PbCdSe2 (R-3m), +3% biaxial strain in the (0001) plane, other dimensions held | SevenNet-0 (machine-learned potential) | strain energy E_s 16.08 meV per atom | avg. in-plane stress (+ = tension) 2.995 GPa
BiOF (R-3m), -2.4% biaxial strain in the (0001) plane | DFT-PBEsol | static ε_r 28
GeBi2S4, nanosheet, same cell size and shape as GeBi2Se4 | SCAN | calculated E_gap 0.0 eV
CdI2-type magnesium dichloride | r2SCAN+D3(BJ) (remark: doubtful) | lattice parameter c 5.828 Å; vs experimental value: a = 3.641, c = 5.927 Å (diffraction)
ordered GaP0.4As0.6 (Imm2, orthorhombic), [010] axis strained uniaxially by +1% | HSE06@PBE | calculated E_gap 1.7 eV; vs experimental value: unstrained GaP0.4As0.6 (alloy, F-43m): band gap 1.91 eV (300 K)
antifluorite Rb2S (Fm-3m), at 2 GPa | DFT-PBEsol | average volume per atom 34 Å3/atom; vs experimental value: Rb2S (Fm-3m) at ambient pressure: volume 37.31 Å³/atom (diffraction)
BiSbSe2Te, nanosheet | DFT (LDA) | electron affinity (EA) 4.9 eV
MgSiN2 (magnesium silicon nitride) (R3m, rhombohedral) | DFT-r2SCAN | average volume per atom 11 Å3/atom
Pt (platinum) (Fm-3m, cubic) | DFT-PBE | average volume per atom 16 Å3/atom; vs experimental value: volume 15.08 Å³/atom (diffraction)
Al2Ga2PAs3 (Cm, monoclinic) | GFN1-xTB (tight binding) | average volume per atom 22 Å3/atom
YSc2In2N5 (Imm2, orthorhombic), (001) plane strained biaxially by -0.8% | DFT-PBEsol (remark: without LO-TO splitting) | ω_max(Γ) 599 1/cm
CuO (copper(II) oxide) (P4_2/mmc, tetragonal) | DFT-PBEsol | incompressibility 164 GPa
SnYSbTe4, sheet, on the lattice of SnBiSbTe4 | HSE03 | calculated direct gap E_g,dir 0.798 eV
Zn2CdTe3 (Cmc2_1, orthorhombic) | Stillinger-Weber (force field) | average volume per atom 30 Å3/atom
ThCr2Si2-type BaPd2As2 | DFT-PBE | calculated E_gap 0.0 eV; vs experimental value: band gap 0 eV (a metal, no gap)
Cu2InAlO4 (P-3m1, trigonal) | MACE-MPA-0+D3(BJ) (machine-learned potential) | average volume per atom 12 Å3/atom
Pt2Pd2Si3Ge (Pm, monoclinic) | DFT (LDA) (remark: doubtful: it includes the strain energy of another functional's geometry) | heat of formation -0.6 eV per atom
MgSn2ZnO4 (Imm2), at 3 GPa | r2SCAN+rVV10 | average volume per atom 15 Å3/atom
Ga2GeSiO7 (Cm) | DFT-r2SCAN | heat of formation -2.2 eV per atom
W6C5 (C2/m, monoclinic) | DFT (LDA) | average volume per atom 11 Å3/atom
fluorite-type Al2Cu, (001) plane strained biaxially by -3% | EAM (force field) | lowest zone-centre optic mode frequency (negative when imaginary) 318.4 1/cm
Ta2NbN3 (P-6), +2% biaxial strain in the (10-10) plane, other dimensions held | DFT-PBEsol | strain energy E_s 19.79 meV per atom | avg. in-plane stress (+ = tension) 14.09 GPa
SnSi3C4 (Amm2), +1.6% uniaxial strain along [100] | DFT-r2SCAN | calculated direct gap E_g,dir 1.687 eV
β-pyrochlore CsOs2O6 | DFT-r2SCAN | calculated E_gap 0.0 eV; vs experimental value: band gap 0 eV (β-pyrochlore, a metal, no gap)
W3SeO12 (Pmm2) | SevenNet-l3i5 (machine-learned potential) | average volume per atom 14 Å3/atom
BaLaFe2O6 (Fm-3m, cubic), magnetic moments reversed on every other (111) plane | DFT-PBEsol | mass per unit volume 6.766 g cm⁻³ | average nearest-neighbor distance 2.112 Å
In2CTe (R3m, rhombohedral), under biaxial strain of +2% in the (0001) plane, other dimensions fixed | PBEsol+D3(BJ) | density of electronic states g(E) within roughly 0.2 eV on either side of the Fermi level 0.018 states/eV per atom
ordered Hf0.5Zr0.5C (P4/mmm, tetragonal), [001] axis strained uniaxially by +1% | DFT (LDA) | average volume per atom 12 Å3/atom
ordered In0.5Al0.5O (P4/mmm, tetragonal) | PBE+D3(BJ) | mass per unit volume 5.063 g cm⁻³ | average nearest-neighbor distance 2.069 Å | a-axis lattice constant 3.640 Å | lattice parameter c 4.301 Å | ⟨d⟩ from the In site to its 8 NNs 2.817 Å
1T-hafnium diselenide (P-3m1, trigonal), under biaxial strain of +1.5% in the (0001) plane, other dimensions fixed | r2SCAN0 | calculated E_gap 1.9 eV; vs experimental value: HfSe2 (P-3m1): band gap 1.13 eV (n-type)
Pb2ZrTiO6 (Pmm2) | DFT-PBE (remark: doubtful) | hole effective mass (harmonic mean over directions) 0.577 m_e
CsTlI3 (Pm-3m, cubic) | DFT-PBE | density of electronic states g(E) within roughly 0.2 eV on either side of the Fermi level 0.290 states/eV per atom | VRH shear modulus G 4.48 GPa | Young's modulus (Voigt–Reuss–Hill average) 12.08 GPa | single-crystal elastic constant C11 19.68 GPa | single-crystal elastic constant C12 10.21 GPa | single-crystal elastic constant C44 4.31 GPa